First-principles data

crystal & space group & case & theory & remark & result & observed \\
\hline
RbPb2AsBr2 & P-6m2 & - & DFT-PBE & - & arithmetic mean of the Voigt and Reuss shear moduli 11.99 GPa; Hill-averaged Young's modulus 31.15 GPa; elastic stiffness c11 37.14 GPa; elastic stiffness c12 19.88 GPa; elastic stiffness c13 17.18 GPa; elastic stiffness c33 51.71 GPa & - \\
wurtzite GaAs & - & - & DFT-PBEsol & without LO-TO splitting & ω$_{max}$(Γ) 263 cm^-1 & GaAs (P63mc): highest zone-centre phonon 267 cm⁻¹ (nanostructure, Raman scattering at room temperature) \\
Na6PBi & P-6m2 & - & DFT-PBEsol & without LO-TO splitting & ω$_{max}$(Γ) 215 cm^-1 & - \\
Bi & P4/nmm, no. 129 & at 1 GPa & DFT-PBEsol & - & lattice parameter a 4.504 Å; lattice parameter c 3.216 Å; ρ 10.64 g/cc; nearest-neighbor distance averaged over all atoms 3.204 Å; distance from bismuth to the closest atom in its first coordination shell 3.204 Å; first-shell Bi bond distance (max.) 3.216 Å & Bi (phase not stated) at ambient pressure: density 9.8 g/cm³ (solid phase) \\
ordered Ga$_{0.75}$Al$_{0.25}$Sb & P-4m2, no. 115 & - & PET-MAD-S 1.6 (machine-learned potential) & - & volume 29.1 A^3/atom & - \\
ZrO$_{2}$ & P4$_{2}$/nmc, no. 137 & -2.4% biaxial strain in the (001) plane & DFT-PBEsol & - & minimum optical phonon frequency ω$_{min}$ at the Γ point (imaginary modes negative) 151.0 cm^-1 & - \\
ordered In$_{0.25}$Al$_{0.75}$As & P-43m, no. 215 & +2.25% uniaxial strain along [001] & DFT-PBEsol & - & directionally averaged hole effective mass (harmonic mean) 0.174 m_e & - \\
Pd$_{2}$InSb & Pmma, no. 51 & - & DFT (LDA) & - & ΔH$_{f}$ -0.43 eV/atom & - \\